Calculated properties

1. Zn2AuGaTe4 [I-42m]: r²SCAN volume 29.2 Å³ per atom
2. ZnSi2PN5 [P2_1]: r²SCAN volume 10.6 Å³ per atom
3. ScB4 [P4/mbm]: r²SCAN volume 9.4 Å³ per atom
4. ordered Hg0.5Zn0.5Sb [P2_1/c]: r²SCAN volume 27.1 Å³ per atom
5. CoGeTe [Pbca]: r2SCAN+rVV10 volume 17.5 Å³ per atom
6. Ga2Te5 [I4/m]: HSE06+D3 volume 28.9 Å³ per atom
7. Ir4Pt [R-3m]: r²SCAN volume 14.4 Å³ per atom
8. TaNb2VIr4Ge4 [Pm]: r²SCAN volume 15.4 Å³ per atom
9. Bi4Ni2O9 [P2_1/c]: r2SCAN+U volume 12.9 Å³ per atom
10. Mg5HgS6 [C2/c]: r²SCAN volume 18.2 Å³ per atom
11. holmium digallide [P6/mmm]: r²SCAN volume 20.4 Å³ per atom [measured: volume = 20.51 Å³/atom (diffraction)]
12. Nb4CP3 [P63/mmc]: GGA-PBEsol volume 14.4 Å³ per atom
13. Mg2Nb2O7 [C2/c]: HSE volume 10.8 Å³ per atom
14. NaSiB3 [R-3m]: r²SCAN volume 11.8 Å³ per atom
15. Pt4AsS7 [P2/m]: r²SCAN volume 20.0 Å³ per atom
16. RbBa2AlTe4 [Pnma]: r2SCAN+rVV10 volume 38.0 Å³ per atom